DFT results

formula  space group  system  method  remark  result  observed
simple cubic elemental antimony  -  -  r²SCAN  doubtful: the k-mesh, or the interpolation on it, may be too coarse  lattice constant a 3.094 Å; density 6.826 g/cm³; mean distance to the nearest neighbour 3.094 Å; shortest distance from Sb to its first shell of neighbours 3.094 Å; longest distance from Sb to its first shell of neighbours 3.094 Å  a = 3.16 Å (diffraction); Sb (α, R-3m): density = 6697 kg/m³ (298 K)
AuCu3-type YIn3  Pm-3m  -  PBE  -  Poisson's ratio (Hill average) 0.302; longitudinal speed of sound in a polycrystal 3.533 km/s; transverse speed of sound in a polycrystal 1.883 km/s; elastic Debye temperature 213.7 K  -
LiMg₇  P-6m2  +0.5% biaxial strain in the (0001) plane  CHGNet 0.3.0 (machine-learned potential)  -  volume 22.6 Å³ per atom  -
Bi₂Sb₄Te₉  -  two-dimensional crystal, +2% biaxial strain in its plane  rSCAN  -  electron affinity 4.73 eV  -
ordered NaTa₀.₅Nb₀.₅O₃  R3  -  PBEsol  -  energy of formation -2.65 eV per atom  -
VGe2Sb  R3m  -  rev-vdW-DF2  -  density 6.630 g/cm³; mean distance to the nearest neighbour 2.595 Å; lattice constant a 3.675 Å; lattice constant c 20.43 Å; mean distance from the Sb site to its 3 nearest neighbours 2.714 Å  -
TaVO₅  I4mm  -  optB88-vdW  -  energy of formation -2.63 eV per atom  -
WTi₃Si₄  Pmm2  -1% biaxial strain in the (001) plane  PBE  -  longest distance from Ti to its first shell of neighbours 2.981 Å; strain normal to the (001) plane 1.141 %  -